DFT results

Compound; Symmetry; Case; measured; Method; Remark; V/N [Å³ per atom]
ordered Al0.5Ga0.5SbN2; I-4, #82; -; -; GGA-PBEsol; -; 14.2
C9H5N; P-1, #2; -; volume 11.28 Å³/atom (120 K, diffraction); r2SCAN+D3(BJ); -; 10.8
Li2IrBr2Cl4; P-1; +1% biaxial strain in the (001) plane; -; rev-vdW-DF2; -; 22.0
PtNi; Pmmn, #59; uniaxially strained by -1% along [001]; -; GGA-PBEsol; -; 12.9
TiInBr6; R-3, #148; -; -; optB88-vdW; -; 28.7
β-divanadium pentoxide; -; uniaxially strained by +1% along [010]; unstrained V2O5 (Pmmn): volume 12.65 Å³/atom (diffraction); r2SCAN+D3(BJ); -; 11.2
FeCu2Au; R-3m, #166; -; -; EAM (force field); -; 13.5
Sc3Zr2Co2; C2/m; -; -; r²SCAN; -; 19.5
C12H12N2Te2; P-1; -; volume 11.63 Å³/atom (93 K, diffraction); HSE06+D3; -; 11.7
Ti3Co2Si3; Cmcm; -; -; PET-OMat-S (machine-learned potential); -; 13.6
dinickel trisulfide; R-3, #148; -; -; r2SCAN+rVV10; -; 14.9
HfPtS4; P1, #1; pressure: 6 GPa; -; PET-MAD-S 1.6+D3(BJ) (machine-learned potential); -; 18.4
CoNi3Si4; Pmc21, #26; -; -; SevenNet-l3i5 (machine-learned potential); -; 12.1
In6GaN7; R3, #146; uniaxially strained by -2.4% along [1-100]; -; PET-OMat-S (machine-learned potential); -; 15.2
Nb4Li3; P6/mmm, #191; -; -; DFT-LDA; -; 15.4
C18H12N4; P-1, #2; pressure: 1.5 GPa; C18H12N4 (P-1) at ambient pressure: volume 11.19 Å³/atom (295 K, diffraction); HSE06+D3; -; 9.7
ordered Hg0.25Zn0.75S; R3m, #160; -; -; Stillinger-Weber (force field); -; 21.1
SrWNiAs2; I-4m2, #119; -; -; r²SCAN; -; 20.2
D019 Fe3Ge; P63/mmc, #194; uniaxially strained by +1.2% along [0001]; unstrained Fe3Ge (P63/mmc): volume 12.21 Å³/atom (diffraction); r²SCAN; -; 12.3
MgZnBiSbN4; Pc, #7; +1% (001) biaxial strain; -; PET-OMat-S (machine-learned potential); -; 15.3
La2CuSn6; Amm2, #38; -; -; r²SCAN; -; 27.1
MgNa2SiSe4; I-42m, #121; -; -; mBEEF; -; 27.3
chalcopyrite copper gallium ditelluride; I-42d, #122; -; -; GGA-PBEsol; -; 26.8
La6CoSn2; P-62m, #189; -1.5% (0001) biaxial strain; -; r2SCAN+rVV10; -; 29.9
KYbBr3; Pm-3m, #221; +1.5% (111) biaxial strain; -; GGA-PBEsol; -; 34.6
yttrium hexaboride; Pm-3m, #221; -; -; HSE; -; 9.7
Au7Si2; P-3m1, #164; -; -; PET-OMat-S (machine-learned potential); -; 17.6
MnFe; Cmmm, #65; -; -; GGA-PBEsol; doubtful; 10.4
Zr2MnCu; Immm, #71; +3% (001) biaxial strain; -; SG4; -; 16.7
TiNi3Si2; P-6m2; -; -; MACE-MPA-0 (machine-learned potential); -; 12.0
6R-tantalum(IV) selenide; -; -0.5% (0001) biaxial strain; unstrained TaSe2 (P63/mmc): volume 21.75 Å³/atom (diffraction); r2SCAN+rVV10; -; 21.8
α-TiPd; -; uniaxially strained by -0.5% along [001]; unstrained TiPd (Pm-3m): volume 16.08 Å³/atom (diffraction); MACE-MPA-0 (machine-learned potential); -; 15.6